DFT results

At the r²SCAN+D3(BJ) level, Sc2In3AlN6 (C2/m) shows a mean atomic volume of 11.4 A^3/atom.
At the SG4 level, β-CoGa shows a mean atomic volume of 11.5 A^3/atom. Experimentally, CoGa (Pm-3m) has a volume of 11.92 Å³/atom (diffraction).
At the vdW-DF3-opt1 level, tetragonal CdGeN$_2$ (I$\bar{4}$2d) shows a mean atomic volume of 13.1 A^3/atom.
According to r²SCAN+D3(BJ), monoclinic SiSSe (C2/m) (-1.5% biaxial strain in the (001) plane) has a mean atomic volume of 25.5 A^3/atom.